Simulation summary

Q: What does r2SCAN meta-GGA give for Ca2ZnGeO5 in Pnma, no. 62?
A: The formation energy is -2.42 eV/atom.

Task: estimate the RPBE result for the (011) surface of Ba3O2Te in Immm, no. 71 (remark: on (011), next to Ba and O).
Answer: barrier to splitting gaseous H2 in RPBE 0.17 eV, transition-state energy for splitting H2 in RPBE 0.17 eV and energy of H2's fragments side by side in RPBE -0.46 eV

Task: estimate the r2SCAN meta-GGA result for rhenium dinitride (ReN2) in P2_1/c, no. 14.
Answer: density 11.79 g/cm³, cohesive energy 4.96 eV/atom and states at Fermi level 0.099 per eV per atom

Q: What does r2SCAN meta-GGA give for the (001) surface of TaWSi3P in Amm2, no. 38?
A: The surface energy is 2.02 J/m2.

Q: What does r2SCAN+U give for Al2WO6 in P321, no. 150?
A: The density is 6.45 g/cm³ and the energy above competing phases is 69 meV/atom.

Q: What does HSE06 hybrid DFT give for TlCa5Ge9O24 in P1, no. 1?
A: The volume is 11.8 Å³/atom.

Q: What does r2SCAN+rVV10 give for the (110) surface of Ge3AsTe4 in Imm2?
A: The work function is 4.13 eV.

Task: estimate the r2SCAN meta-GGA result for NaTa3N4 in P-3m1, no. 164.
Answer: magnetic moment 0.00 μB/atom

Q: What does r2SCAN meta-GGA give for the (121) surface of MgMoO3 in P-1?
A: The surface energy is 1.30 J/m2.

Q: What does RPBE give for the (10-14) surface of Zr2CO in R-3m, no. 166?
A: The adsorption energy of N by RPBE is -0.47 eV.

Task: estimate the r2SCAN+U result for manganese mononitride (MnN) in P4/mmm, no. 123.
Answer: volume 11.0 Å³/atom

Q: What does r2SCAN meta-GGA give for the (10-11) surface of Ti5Si3O in P6_3/mcm, no. 193?
A: The work function is 3.59 eV.

Q: What does SCAN give for 2H-gallium arsenide?
A: The formation energy is -0.37 eV/atom.
In experiments on GaAs (F-43m), the formation enthalpy is -87.7 kJ/mol, or -0.4545 eV/atom (298 K, tin solution calorimetry).

Task: estimate the r2SCAN meta-GGA result for Ge2WN4 in P6_3/mmc, no. 194.
Answer: magnetic moment 0.00 μB/atom

Q: What does the study of adsorption in HSE06+D4 (starting from r2SCAN's structures) give for the (0001) surface of Be2Ti3N4 in R-3m, no. 166?
A: The adsorption energy of Cl by HSE06+D4 is -1.98 eV.

Task: estimate the r2SCAN meta-GGA result for Mn7Fe5Ge6 in Amm2, no. 38.
Answer: formation energy -0.14 eV/atom